DFT results

- Na2Pb2S3 [C2/c]: r2SCAN+rVV10 atomic volume 26.6 Å³ per atom
- AgCuO2 [P21/c], no spin: r2SCAN+rVV10 atomic volume 11.3 Å³ per atom; vs observed: AgCuO2 (P21/c): volume = 11.88 Å³/atom (diffraction)
- hexagonal TaV2N2 [P6_3/mmc]: r²SCAN atomic volume 10.8 Å³ per atom
- hexagonal Ti2ZnB2 [P-6m2]: r²SCAN atomic volume 11.9 Å³ per atom
- (CNCl)(CCl4) [P21/m]: r2SCAN+D4 atomic volume 25.3 Å³ per atom
- tetragonal ordered Cs0.5K0.25Li0.25Br [I-42m]: r2SCAN+rVV10 atomic volume 35.1 Å³ per atom
- CrAsO3 [R-3]: r2SCAN+U atomic volume 13.7 Å³ per atom
- Ca2Ni3Ru3B4 [Cmmm]: r²SCAN atomic volume 12.1 Å³ per atom
- antiperovskite MnFe3N: r²SCAN atomic volume 11.2 Å³ per atom
- orthorhombic NaBF4 [Cmcm]: GGA-PBE atomic volume 13.9 Å³ per atom; vs observed: volume = 12.11 Å³/atom (diffraction)
- orthorhombic ZrRhGe [Pnma]: r²SCAN atomic volume 16.7 Å³ per atom
- cubic BaTe2 [Pa-3]: r²SCAN atomic volume 47.2 Å³ per atom
- bcc Nd, ISPIN = 1: GGA-PBE atomic volume 35.6 Å³ per atom; vs observed: Nd (P63/mmc): volume = 34.18 Å³/atom (diffraction)
- tetragonal GdBi2O4I [P4/mmm]: r2SCAN+rVV10 atomic volume 18.4 Å³ per atom; vs observed: volume = 18.45 Å³/atom (diffraction)
- tetragonal W2P [P4/nmm]: GGA-PBE atomic volume 14.9 Å³ per atom
- tetragonal MgTi2VPd2 [P4/mmm]: r²SCAN atomic volume 15.6 Å³ per atom